First-principles data

| Compound | Symmetry | Theory | Mean atomic volume [A^3/atom] | experimental value |
|---|---|---|---|---|
| monoclinic AsP3 | Pm | PET-MAD-S 1.6+D3(BJ) (machine-learned potential) | 20.9 | - |
| orthorhombic MgHf3Pt2 | Pmc21 | DFT-PBEsol | 19.5 | - |
| ScAl5N6 | P31m | MACE-MPA-0 (machine-learned potential) | 11.2 | - |
| HfTiNi2 | R-3m | DFT (r2SCAN) | 15.0 | - |
| Zr2Ni3Ir | R-3m | DFT-PBEsol | 14.3 | - |
| orthorhombic ordered Cd0.5Hg0.25Zn0.25Te | Amm2 | PET-OMAD-S+D3(BJ) (machine-learned potential) | 31.5 | - |
| orthorhombic ScMn2C2 | Fddd | DFT (r2SCAN) | 10.6 | - |
| tetragonal V8N | P42/mnm | DFT-PBEsol | 12.1 | - |
| tetragonal LAH | I41/a | hybrid DFT (HSE06) | 8.8 | LiAlH4 (P21/c): volume 11.47 Å³/atom (diffraction) |
| trigonal FrAgSnF6 | P312 | hybrid DFT (HSE06) | 23.1 | - |
| V2WGe6 | C222 | DFT-PBEsol | 14.5 | - |
| GeSi5 | P2/c | r2SCAN+rVV10 | 20.4 | - |